DFT results

## tetragonal HgMgSi2As4 in I-4
HSEsol results
formation energy per atom: -0.24 eV per atom

## zinc monoxide (10-10)
the study of adsorption in HSE06 (starting from r2SCAN+U's structures) results
energy of adsorption of CO from the Heyd–Scuseria–Ernzerhof (HSE06) functional: -0.32 eV

## monoclinic zirconium oxide in P21/c, gap: HSE06, wavelength: 589, thickness: 500
r2SCAN with independent particles and HSE06's gap, at 589 nm results
n at 589 nm (for ħω < direct E_g): 2.16
refractive-index anisotropy Δn at 589 nm (when below the direct energy gap): 0.087

## tetragonal Be7HgMg8Te16 in I-4
HSEsol results
formation energy per atom: -0.70 eV per atom

## rhombohedral SnSi4Te4Se in R3m
vdW-DF-cx results
average volume per atom: 24.9 Å3/atom

## SrSc2O in R-3m
HSE results
calculated energy gap: 0.00 eV

## hexagonal Ga2InAu2 in P63/mmc
r²SCAN results
average volume per atom: 20.2 Å3/atom

## rhombohedral Pd2Se3 in R-3m
r2SCAN+rVV10 results
average volume per atom: 19.5 Å3/atom

## Hf3CP in Cmcm, (011) surface
r²SCAN results
workfunction: 3.71 eV

## monoclinic Ag3SbSe2S2 in C2
r2SCAN+rVV10 results
formation energy per atom: -0.14 eV per atom

## hexagonal barium aluminum oxide in P63
HSE results
calculated energy gap: 5.80 eV
experimental value: optical gap 6.5 eV (roughly, at 10 K, by ultraviolet excitation spectroscopy, on a powder)

## orthorhombic NiZrGe2 (110) in Pbam, non-spin-polarized
r²SCAN results
E_surf: 1.41 J/m²

## cubic ScCsO2 in Fd-3m
r²SCAN results
ρ: 3.78 g/cm3
E_compound − E_competing phases: 64 meV atom⁻¹

## monoclinic SnFe10Pb3O20 in C2/m
r2SCAN+U results
formation energy per atom: -1.62 eV per atom

## VCoOs in P63/mmc
r²SCAN results
lowest energy change on exchanging the positions of two dissimilar atoms: 1.07 eV

## orthorhombic CoNd2BaO5 in Immm
r²SCAN results
average volume per atom: 14.9 Å3/atom
experimental value: volume 14.87 Å³/atom (diffraction)

## monoclinic Al2Cu2TeSe3 in C2, neutral vacancy on the Se sublattice, μ_Se at the Se-rich limit
r2SCAN+rVV10 results
defect formation enthalpy ΔH_f: 3.22 eV

## Pd3Se8 in R-3, (10-11) surface
r2SCAN+rVV10 results
E_surf: 0.44 J/m²

## A-site-ordered perovskite Fe4Cu3NdO12
r2SCAN+U results
average volume per atom: 10.2 Å3/atom
experimental value: volume 9.92 Å³/atom (300 K, diffraction)

## SiSe2 in I-42d, (110) surface
r2SCAN+rVV10 results
χ (semilocal DFT): 4.00 eV
ionization energy (IE) calculated with a semilocal XC functional: 6.74 eV

## Cu2Si in P-62m
r²SCAN results
G: 41 GPa
E-modulus: 113 GPa

## tetragonal NiScBN in P4/nmm
r²SCAN results
elongation of the equilibrium crystal shape: 1
flatness of the crystal's equilibrium form: 1.1
⟨γ⟩_Wulff: 1.68 J/m²
E_form (5 nm NP): -1.079 eV per atom
Wulff shape sphericity Ψ: 0.89

## orthorhombic PdPt2Si in Cmcm
r²SCAN results
ρ: 14.74 g/cm3
E_compound − E_competing phases: 29 meV atom⁻¹
crystal binding energy relative to isolated atoms: 5.61 eV per atom
total density of states (TDOS) at E_F: 0.41 per eV per atom

## tetragonal Zn4Pt2Pr (110) in P42/mnm
r²SCAN results
E_surf: 1.19 J/m²

## Zn3(BO3)2 in P-1
r²SCAN results
elongation of the equilibrium crystal shape: 1.34
flatness of the crystal's equilibrium form: 1.43
fraction of the Wulff shape covered by the predominant {hkl} family: 39 %
⟨γ⟩_Wulff: 0.73 J/m²
E_form (5 nm NP): -2.006 eV per atom
Wulff shape sphericity Ψ: 0.84

## zinc blende GeSi in F-43m
r²SCAN results
ρ: 3.92 g/cm3
E_compound − E_competing phases: 13 meV atom⁻¹
crystal binding energy relative to isolated atoms: 4.26 eV per atom

## trigonal FeMn5 (10-11) in P-3m1
r²SCAN results
E_surf: 1.87 J/m²

## monoclinic Bi2Au2Cs in P21/m
r2SCAN+rVV10 results
magnetization M: 0.00 μB/atom

## AlNb4C3 MAX phase, sulfur dissolved at low concentration
r²SCAN results
solution energy of S on the C site: 0.22 eV
E_sol(S_C) at the solubility limit: 2.17 eV
change in supercell volume on replacing one carbon atom with sulfur: 10.9 Å^3

## monoclinic CsTeSe3 in P21/c
DD-r2SCANH with spin-orbit coupling results
calculated energy gap: 1.40 eV

## rhombohedral GaCoFe3 (10-110) in R-3m, slab: large
RPBE results
DFT (RPBE) adsorption energy for H*: -0.63 eV
RPBE adsorption energy of CH3: 0.56 eV
ΔE_H* − ΔE_CH3* from RPBE: -1.19 eV

## orthorhombic FeMn2Ge3 (010) in Cmmm
r²SCAN results
workfunction: 4.56 eV